At the SCAN level, ZnGeN2 (R-3m) shows a harmonic mean of the directional hole effective masses of 0.630 m₀. When CdSe (P63mc) is measured, the band gap is 1.73 eV (bulk). According to DFT (PBE), wurtzite cadmium(II) selenide has a theoretical bandgap energy of 0.5 eV. According to PET-OMat-S+D3(BJ) (machine-learned potential), TeSe (P3221) (-1.6% biaxial strain in the (0001) plane) has a mean atomic volume of 28 Å³ per atom. According to MS2, Co₃LiC (Pm-3m, No. 221) (spin-polarized, FM) (remark: doubtful) has a ΔEf of 0.1 eV per atom. According to DFT (PBEsol), NbZrHf₂O₈ (Pmm2, No. 25) has a longest Zr–neighbour distance in the first coordination sphere of 2.072 Å. According to revPBE, brannerite cadmium metavanadate (biaxially strained by +2% in the (010) plane) has a me* of 1.67 m₀. According to LAK, Zn₂MgSe₃ (Imm2, No. 44) has a me* of 0.18 m₀. Experimentally, Cs (Im-3m) has a volume of 110.45 Å³/atom (5 K, diffraction). According to DFT (PBEsol), Cs (Im-3m) has a mean atomic volume of 108 Å³ per atom. At the DFT (PBEsol) level, Zr₂HfSiO₈ (C222, No. 21) (remark: doubtful) shows a harmonic mean of the directional hole effective masses of 3.273 m₀. At the MACE-MPA-0 (machine-learned potential) level, InBNAs (R3m, No. 160) shows a mean atomic volume of 15 Å³ per atom. According to DFT (r2SCAN), Ti₂Hf₂CN₃ (R3m, No. 160) has a theoretical bandgap energy of 0.0 eV. At the DFT (r2SCAN) level, Sr2HfGeO6 (Fm-3m) shows a ΔEf of -3.2 eV per atom. At the DFT (PBEsol) level, K2SbNbO6 (Fm-3m) (remark: without LO-TO splitting) shows a highest optical phonon frequency at Γ of 853 cm^-1. According to DFT (PBE), Cu₂NiCo (Pmm2, No. 25) (under uniaxial strain of +2% in the [100] direction) has a theoretical bandgap energy of 0.0 eV. According to DFT (PBEsol), AgCu5Sn2 (Pm) (-2% biaxial strain in the (010) plane) has a strain energy of 5.275 meV/atom and a direction-averaged in-plane stress σip (positive for tension) of -3.124 GPa. At the DFT (LDA) level, calcite-type GaBO3 (R-3c) shows a wavenumber of the lowest-lying optical phonon at the Brillouin zone centre (negative if imaginary) of 221.5 cm^-1. At the MACE-MPA-0 (machine-learned potential) level, PbTiSr₂O₆ (P4/mmm, No. 123) shows an arithmetic mean of the Voigt and Reuss shear moduli of 73.83 GPa, a Young's modulus (Voigt–Reuss–Hill average) of 186.5 GPa, a second-order elastic constant C11 of 250.9 GPa, a second-order elastic constant C12 of 70.74 GPa, a second-order elastic constant C13 of 70.17 GPa and a second-order elastic constant C33 of 254.8 GPa. According to MEAM (force field), B2 FeCo (Pm-3m, No. 221) (biaxially strained by +1% in the (001) plane) has a strain energy of 1.122 meV/atom and a direction-averaged in-plane stress σip (positive for tension) of 1.568 GPa. At the DFT (r2SCAN) level, a 2D sheet of GeBiInSe₄ shows an ionization potential of 5.9 eV. At the LAK level, a 2D sheet of BiOI (bismuth(III) oxyiodide) (uniaxially strained by +2% along a shortest lattice vector) shows a theoretical bandgap energy of 2.1 eV. According to DFT (PBE), NbZrSr₂O₆ (P4/mmm, No. 123) has a mean atomic volume of 14 Å³ per atom. According to PET-OMat-S (machine-learned potential), WTi (Cmmm, No. 65) has a mean atomic volume of 16 Å³ per atom. At the DFT (r2SCAN) level, MoTi₃CN (Imm2, No. 44) (under uniaxial strain of +3% in the [010] direction) shows a longest N–neighbour distance in the first coordination sphere of 2.193 Å and an average Poisson strain of -0.606 %. According to DFT (PBE), NbTaN₂ (P-6m2, No. 187) has a mean atomic volume of 11 Å³ per atom.